Benchmark for aravaipaite (Pb3AlF9·H2O) (P-1)

### Volume
| source | value | notes |
|---|---|---|
| r2SCAN+rVV10 | 12.62 Å³/atom | calculated |
| r2SCAN | 12.91 Å³/atom | calculated |
| expt. | 13.00 Å³/atom | diffraction |